| Formula | Symmetry | Case | Theory | Remark | Result | experiment |
|---|---|---|---|---|---|---|
| t-hafnium(IV) oxide | - | +3% uniaxial strain along [100] | PET-OMAD-S (machine-learned potential) | - | strain-induced change in total energy 7.155 meV atom⁻¹; uniaxial stress (+ tensile, − compressive) 7.122 GPa | - |
| S1 Se1 Ti1 | - | ultrathin sheet, +1.2% uniaxial strain in its plane, at right angles to a shortest lattice vector | GFN1-xTB (tight binding) | - | computed smallest valence-to-conduction band gap at the same k-point 0.157 eV | - |
| Hf1 N2 Zr1 | #187 | -2% biaxial strain in the (0001) plane | DFT-PBEsol | - | average volume per atom 11.2 Å³/atom | - |
| S2 Se3 Zn5 | #119 | +1.5% biaxial strain in the (100) plane | DFT-PBE | - | electron effective mass m* 0.11 m₀ | - |
| Pb1 Si6 Sn1 | #160 | -1% biaxial strain in the (0001) plane | PET-MAD-S 1.6 (machine-learned potential) | - | average volume per atom 23.6 Å³/atom | - |
| Ge5 Se4 Te1 | #12 | at 2 GPa | DFT-r2SCAN | doubtful: the gap is so narrow that the bands may be crossed or inverted | computed smallest valence-to-conduction band gap at the same k-point 0.075 eV | - |
| MoO3 | Pm-3m | - | DFT-PBE | - | bulk elastic modulus 210 GPa | - |
| Hg1 S2 Se2 Si1 Zn1 | #81 | +3% biaxial strain in the (110) plane, other dimensions held | DFT-PBEsol | - | electron effective mass m* 0.18 m₀ | - |
| Ge2Sn3SiN8 | Pm | - | DFT-PBE | doubtful | hole effective mass m<sub>h</sub>* harmonically averaged over directions 2.087 m₀ | - |
| magnesium silicon nitride | #156 | - | PET-OMat-S (machine-learned potential) | without LO-TO splitting | highest phonon wavenumber at q = 0 (without LO–TO splitting) 1014 cm^-1 | MgSiN2 (wurtzite-derived orthorhombic, Pna21): highest zone-centre phonon = 1026 cm⁻¹ (powder, Raman) |
| Cu2O | Pn-3m | - | CHGNet 0.3.0 (machine-learned potential) | without LO-TO splitting | highest phonon wavenumber at q = 0 (without LO–TO splitting) 518 cm^-1 | highest zone-centre phonon = 79 meV, or 637 cm⁻¹ (Γ4- (Γ15-) mode) |
| Ge8 Lu4 Pd1 | #25 | - | CHGNet 0.3.0 (machine-learned potential) | - | average volume per atom 20.1 Å³/atom | - |
| Li2O | Fm-3m | at 4 GPa | rigid-ion Morse (force field) | - | average volume per atom 8.0 Å³/atom | Li2O (Fm-3m) at ambient pressure: volume = 8.19 Å³/atom (diffraction) |
| Ge2 S2 Se1 Te1 | #156 | - | PBE+D3(BJ) | - | electronic DOS in a window of about ±0.2 eV centered on the Fermi energy 0.408 states/eV per atom | - |
| N2 Nb1 Ti1 | #123 | - | DFT-PBE | - | electronic DOS in a window of about ±0.4 eV centered on the Fermi energy 0.456 states/eV per atom | - |
| Ti2C | Fd-3m | -1.6% biaxial strain in the (110) plane | DFT-PBEsol | - | average volume per atom 12.7 Å³/atom | - |
| molybdenum monoarsenide | #109 | on the lattice of NbAs | RPBE | - | computed bandgap energy 0.00 eV | - |
| aluminum orthotantalate | #36 | - | DFT-PBE | - | average volume per atom 12.2 Å³/atom | AlTaO4 (C2/m): volume = 11.73 Å³/atom (diffraction) |
| Cd1 S2 Sn1 | #99 | - | SCAN | doubtful | electronic DOS in a window of about ±0.2 eV centered on the Fermi energy 0.067 states/eV per atom | - |
| MnRhNiSn | F-43m | +2% biaxial strain in the (111) plane | revPBE | - | computed bandgap energy 0.00 eV | - |
| Cr3 Mg1 O8 Y1 | #8 | - | DFT-r2SCAN | - | net magnetization 0.54 μB/atom | - |
| Bi2 Cu1 Sn1 | #6 | on the lattice of In2CuSn | DFT-PBEsol | - | computed bandgap energy 0.00 eV | - |
| O8 Si3 Ti1 | #156 | - | DFT-r2SCAN | - | computed smallest valence-to-conduction band gap at the same k-point 4.872 eV | - |
| Hg2 S3 Se1 Zn2 | #156 | - | DFT-PBE | - | minimum optical phonon frequency ω<sub>min</sub> at the Γ point (imaginary modes negative) 14.92 cm^-1 | - |